First-principles data

Au<sub>4</sub>CoAgSn<sub>6</sub> in No. 156 / PET-OMat-S (machine-learned potential) / elastic stiffness c44 25.68 GPa / Poisson's ratio (Hill) 0.368 / v<sub>L</sub> (polycrystal) 3.060 km s⁻¹ / v<sub>t</sub> (polycrystal) 1.397 km s⁻¹ / Debye characteristic temperature from elastic data 165.9 K
TlLiNiF<sub>4</sub> in No. 107 / PET-OMat-S (machine-learned potential) / lowest zone-centre optic mode frequency (negative when imaginary) 33.13 cm⁻¹
BaSr2Ta3O9 in P4/mmm / MACE-MPA-0 (machine-learned potential) (remark: without LO-TO splitting) / highest phonon wavenumber at q = 0 (without LO–TO splitting) 573 cm⁻¹
KCNSe in Pbcm / DFT-PBEsol (remark: doubtful) / m<sub>h</sub>* (harmonic average over directions) 1.328 mₑ
CaAl2HfO6 in I-42m / DFT (r2SCAN) / mean atomic volume 9.7 Å³ per atom
CdMnSe2 in Pm / DFT (r2SCAN) / m<sub>e</sub>* 0.17 mₑ
Sb<sub>2</sub>SeTe<sub>2</sub>, free-standing 2D crystal, -1% in-plane biaxial strain / DFT-PBEsol (remark: doubtful) / ionization potential (IP) 5.35 eV
FeAs<sub>2</sub>CrP<sub>6</sub> in No. 15 / DFT-PBE / maximum atom-resolved spin moment 1.700 μ_B
LaFe<sub>2</sub> in No. 227, ferromagnetic (001) planes stacked antiferromagnetically / DFT (LDA) (remark: doubtful: it includes the strain energy of another functional's geometry) / E − E<sub>FM</sub> (reference started ferromagnetic) 112.7 meV per Fe atom
HfS2, sheet / SevenNet-l3i5 (machine-learned potential) / average in-plane Young's modulus of the sheet 68.30 N/m
In<sub>3</sub>GaBi<sub>4</sub> in No. 215 / DFT-PBE / Poisson's ratio (Hill) 0.303 / v<sub>L</sub> (polycrystal) 2.744 km s⁻¹ / v<sub>t</sub> (polycrystal) 1.459 km s⁻¹ / Debye characteristic temperature from elastic data 143.8 K
rock-salt HfN in Fm-3m / PBE+SOC / mean atomic volume 11.7 Å³ per atom; vs measured: volume = 11.53 Å³/atom (diffraction)
MgPb<sub>2</sub>Zn<sub>3</sub>Se<sub>6</sub> in No. 157 / hybrid DFT (HSE06) / calculated lowest direct bandgap 1.465 eV
Laves phase RbBi<sub>2</sub>, lattice parameters set to KBi<sub>2</sub> values / DFT-PBEsol (remark: doubtful) / average DOS within approximately ±0.2 eV of the Fermi level 0.646 states/eV per atom
NbSe<sub>2</sub>, free-standing 2D crystal, -0.75% in-plane biaxial strain / MACE-MPA-0 (machine-learned potential) / strain energy 1.114 meV atom⁻¹ / mean in-plane stress (σ<sub>xx</sub> + σ<sub>yy</sub>)/2 (negative in compression) -0.680 N/m
γ-Si<sub>3</sub>N<sub>4</sub> in No. 227 / DFT-PBE / Poisson's ratio (Hill) 0.171 / Vickers hardness predicted by an empirical model 37.41 GPa / v<sub>L</sub> (polycrystal) 12.58 km s⁻¹ / v<sub>t</sub> (polycrystal) 7.927 km s⁻¹ / Debye characteristic temperature from elastic data 1276 K; vs measured: Poisson's ratio = 0.1793 (cubic spinel (gamma), ceramic, Brillouin scattering), Vickers hardness = 35 GPa (γ, spinel), longitudinal speed of sound = 12.55 km/s (cubic spinel (gamma), ceramic, Brillouin scattering), transverse speed of sound = 7.84 km/s (cubic spinel (gamma), ceramic, Brillouin scattering); Si3N4 (phase not stated): Debye temperature = 1150 K